Within r²SCAN+rVV10, AgHg3Cl8 [P-1] is found to have a formation energy per atom of -0.76 eV per atom.
the Ag2MgGeSe4(110) surface [I-4] was studied in the study of adsorption in HSE06+D4 (starting from r²SCAN+rVV10's structures) (remark: at this coverage), where its ΔE_ads of H (HSE06-D4) equals 0.92 eV.
Within r²SCAN+rVV10, CaNi2P2 [I4/mmm] is found to have a mass per unit volume of 5.22 g/cm^3, an energy relative to competing phases of -47 meV atom⁻¹, a cohesion energy of 4.77 eV per atom and a DOS at the Fermi level of 0.40 per eV per atom.
Within rev-vdW-DF2, dicalcium nitride (Ca2N) [R-3m] is found to have a formation energy per atom of -0.90 eV per atom.
Within r2SCAN meta-GGA, the C54 titanium digermanide(001) surface [Fddd] is found to have a r2SCAN molecular adsorption energy of H2O of -0.91 eV.
sulvanite Cu3NbTe4 was studied in r²SCAN+rVV10, where its K0 equals 38 GPa.
MnPdGe [Pnma] was studied in r2SCAN meta-GGA (remark: the magnetic order is undecided), where its largest atomic magnetic moment equals 3.95 μ_B, its μ0M equals 0.00 T, its magnitude of the spin polarisation of the Fermi-level density of states equals 0.00 % and its energy of the lowest non-ferromagnetic order relative to the ferromagnetic state equals -3 meV per magnetic atom. As measured, MnPdGe (P-62m) has a net moment of 1.17 μB/atom (at 6 K).
Cu2GeSe2S [Cmc21] was studied in HSE06+D3, where its calculated E_gap equals 1.29 eV.
Within DD-RSH-CAM with spin-orbit coupling, NaYP2O7 [P21] is found to have a calculated E_gap of 10.10 eV.
Within r2SCAN meta-GGA, Lu2Se [P63/mmc] is found to have a K0 of 66 GPa.
Within r2SCAN meta-GGA, Cu3Ru4O12 [Im-3] (species: H2) is found to have a negative of the reaction energy for H2 uptake of 2.72 eV per molecule and a H2 uptake by weight in the first reaction step of 0.26 %.
Within r²SCAN+U, Ca3MnV4(PO4)8 [C2/m] is found to have a formation energy per atom of -2.69 eV per atom.
Ca8In15SbO32 [R-3m] was studied in r²SCANh, where its mean atomic volume equals 14.3 Å³ per atom.
Within the study of a defect (r²SCAN, against HSE06's band edges), an interstitial sulfur atom (S_i) in Y3Si6N11 [P4bm] is found to have a ΔHf of the defect at EF = E_VBM + Eg/2 in its most favorable growth limit of 4.11 eV and an interstitial E_f at EF = Eg/2 (elemental chemical potential) of 2.24 eV.
NiCu47Sn16 [Cm] was studied in r2SCAN meta-GGA, where its calculated E_gap equals 0.00 eV.
Zr3ZnN [Cmcm] was studied in DFT (PBEsol), where its G equals 81 GPa and its E-modulus equals 205 GPa.